First-principles data

Within HSE06@PBE, ordered Ga₀.₅Al₀.₅N(11-20) surface (P3m1) (6.3 Å thick layer) is found to have an electron affinity of 3.3 eV.
Within LDA, a 2D sheet of Ga1 In2 Se3 (Cm) (layer number N = 1) (remark: doubtful) is found to have an electron affinity of 4.5 eV.
Within GGA-PBE, the (101) surface of CoSn2 (I4/mcm) (8.3 Å film) is found to have a mean nearest-neighbour (NN) spacing of 2.616 angstrom, a film thickness (nucleus to nucleus) of 6.906 angstrom and a shortest interatomic distance of 2.556 angstrom.
Experiment gives Fe0.60Ni0.40 (alloy, Fm-3m) a bulk modulus of 129 GPa (paramagnetic-state modulus). Within MACE-MPA-0 (machine-learned potential), Fe3 Ni2 (R-3m) is found to have a bulk elastic modulus of 175 GPa.
Al1 B3 N4 (P-43m) was studied in rev-vdW-DF2, where its Γ-point frequency of the computational cell's topmost phonon branch equals 1011 cm⁻¹ and its energy of mixing ΔE_mix (reference states: BN and AlN, both in space group F-43m) equals 294.0 meV per atom.
Within rSCAN, Se1 Te1 Zr1 (P3m1) is found to have an average DOS within approximately ±0.4 eV of the Fermi level of 0.207 states/eV per atom.
Ge1 Sb2 Se2 Sn1 Te3 (Cm) was studied in HSE (remark: doubtful: it includes the strain energy of another functional's geometry), where its energy of mixing ΔE_mix (reference states: SnGeSb₂Te₅ and SnGeSb₂Se₅, both in space group Cm) equals 5.432 meV per atom.
Within LDA, PdTa2S3Se3 (Cm) is found to have a theoretical Eg of 0.0 eV.
Within GGA-PBEsol, zinc-blende ZnS(1 1 0) surface (3.8 Å thick layer) is found to have a surface energy σ of 0.4 J/m2.
Neutral Cu on the Hf site in Cu2 Hf1 S4 Zn1 (I-4) (32-atom cell, μi = μi(pure element)) was studied in MACE-MPA-0 (machine-learned potential), where its E_form equals 3.8 eV.
Within GGA-PBE, Au5 Li2 (C2/m) is found to have an average DOS within approximately ±0.2 eV of the Fermi level of 0.283 states/eV per atom.
Within PET-OMAD-S (machine-learned potential), a neutral Ga vacancy in A15 Nb3Ga (Pm-3n) (32-atom cell, Nb-rich) (remark: doubtful) is found to have an E_form of 2.6 eV.
ordered Hf₀.₅Ti₀.₅O₂(1 0 0) surface (C2/m) (5.1 Å thick layer) was studied in GGA-PBEsol, where its mean nearest-neighbour (NN) spacing equals 1.939 angstrom, its film thickness (nucleus to nucleus) equals 3.449 angstrom and its shortest interatomic distance equals 1.876 angstrom.
Cd1 Ge2 O7 Sn1 (C2) was studied in PBE+D3(BJ), where its electron effective mass m* equals 0.23 mₑ.
Within GGA-PBE, a neutral Ge-on-Si antisite in Ge5Si (P3m1) (24-atom cell, Si-rich) (remark: doubtful) is found to have an E_form of -0.1 eV.
As3 Br3 Sb4 (C2/m) was studied in optB86b-vdW, where its average DOS within approximately ±0.2 eV of the Fermi level equals 0.154 states/eV per atom.
Within WC, aluminium orthophosphate(0 0 1) surface (P2₁) (4.5 Å thick layer) is found to have an electron affinity of 2.7 eV.
ordered Mg₀.₅Zn₀.₅O(1 0 0) surface (Pmn2₁) (6.6 Å thick layer) was studied in GGA-PBE, where its electron affinity equals 3.6 eV.
Experiment gives Hf1 Mn2 (P63/mmc) a formation enthalpy of -61 kJ/mol (give or take 0.021, by direct synthesis calorimetry). Within PET-OMat-S (machine-learned potential), Hf1 Mn2 (P6₃/mmc) is found to have a heat of formation of -0.3 eV atom⁻¹.
Within GGA-PBEsol, ordered CuBr₀.₅Cl₀.₅ (P-4m2) is found to have a density of 4.998 g/cm^3, a mean nearest-neighbour (NN) spacing of 2.325 angstrom, a mean bond length at the Cl site for 4-fold coordination of 2.293 angstrom and a mean bond length at the Br site for 4-fold coordination of 2.423 angstrom.
A 2D sheet of Hf1 S1 Se1 (at an in-plane biaxial strain of +2.4%) was studied in HSE03, where its theoretical largest energy gap near the Fermi level equals 1.625 eV and its theoretical energy gap between occupied and unoccupied states equals 1.625 eV.
Within GGA-PBEsol, a 2D sheet of ordered In₀.₇₅Ga₀.₂₅Se is found to have a heat of formation of -0.5 eV atom⁻¹.
Within LDA, a 2D sheet of Co1 Fe1 P2 S6 (C2) (thickness of 2 layers) is found to have a maximum site-projected spin moment of 3.105 Bohr magnetons.
A Ti atom occupying a Hf lattice site (3-fold site) in C5 Hf8 (R-3m) (1/16 substitution) was studied in PET-OMAD-S (machine-learned potential), where its substitution energy equals 0.1 eV.